orthorhombic Si2Ti (001) in Fddd, No. 70, C54 structure, axes b < a < c, 17.0 Å slab, relaxed in the 1×1 cell, cut between atomic planes 2.13 Å apart, with Ti and Si outermost on both sides; r²SCAN; work function: 3.56 eV [observed: Si2Ti (Fddd): work function 4 eV]
NiAl in Pm-3m, (401) surface, unreconstructed, vicinal to Al-ended (100), second lowest-energy edge termination in PBEsol at midway chemical potentials, whose least coordinated atom is Al with 6 neighbours, with 0.5 more Al atoms per period than the crystal and its terraces would have; RPBE on rescaled PBEsol geometries (remark: not checked against measurements); work function: 4.03 eV [observed: NiAl (CsCl structure (B2), Pm-3m): work function 4.81 eV ((110) face, photoemission low-energy cutoff)]
hexagonal Si2V (10-10) in P6222, No. 180, outer planes as cut: V/Si2/Si/V2 at depths of 0.0/0.6/1.3/2.0 Å; optB88-vdW//rev-vdW-DF2 (remark: not checked against measurements); work function: 4.07 eV [observed: Si2V (P6222): work function 3.2 eV (298 K)]
tetragonal Al3Nb (103) in I4/mmm, No. 139, outer planes as cut: Al/Al/Al/Nb at depths of 0.0/0.6/1.2/1.7 Å, axes: 3.8 × 3.8 × 8.6 Å; RPBE//rev-vdW-DF2 (remark: not checked against measurements); work function: 3.74 eV
W(110) surface alloy with 25 at.% Ru in the outermost layer; r²SCAN+rVV10 (remark: the added element's arrangement is assumed); work function: 4.90 eV
hexagonal Si3Ti5 (10-10) in P63/mcm, No. 193, outer planes as cut: Si2/Si2/Ti2/Ti2 at depths of 0.0/1.4/1.8/2.3 Å; r²SCAN+rVV10//rev-vdW-DF2 (remark: not checked against measurements); work function: 5.21 eV [observed: Si3Ti5 (P63/mcm): work function 3.71 eV]
cubic Al2Pt (111) in Fm-3m, No. 225, outer planes as cut: Al/Al/Pt/Al at depths of 0.0/1.7/2.6/3.4 Å; optB88-vdW//rev-vdW-DF2 (remark: not checked against measurements); work function: 4.53 eV
CuAl2 in I4/mcm, (101) surface, outer planes as cut: Al/Al/Cu/Al at depths of 0.0/1.2/1.5/1.9 Å, axes: 6.0 × 6.0 × 4.9 Å; optB88-vdW//rev-vdW-DF2 (remark: not checked against measurements); work function: 4.17 eV
2 ML of pseudomorphic Ir on Ru(0001); GGA-PBEsol (remark: the added element's arrangement is assumed); work function: 5.72 eV
ZrSi2 in Cmcm, (021) surface, outer planes as cut: Zr/Zr/Si/Si at depths of 0.0/0.3/0.9/1.3 Å, axes: 3.7 × 14.8 × 3.7 Å; r²SCAN+rVV10//rev-vdW-DF2 (remark: not checked against measurements); work function: 3.15 eV [observed: ZrSi2 (Cmcm): work function 4.1 eV]
cubic AlRu (210) in Pm-3m, No. 221, outer planes as cut: Ru/Al/Ru/Al at depths of 0.0/0.7/1.3/2.0 Å; RPBE//rev-vdW-DF2 (remark: not checked against measurements); work function: 4.28 eV
orthorhombic PtSi (102) in Pnma, No. 62, outer planes as cut: Pt/Pt/Si/Pt at depths of 0.0/0.6/1.2/1.3 Å, axes: 5.7 × 3.6 × 6.0 Å; rev-vdW-DF2 (remark: not checked against measurements); work function: 4.89 eV [observed: PtSi (Pnma): work function 5.4 eV (300 K)]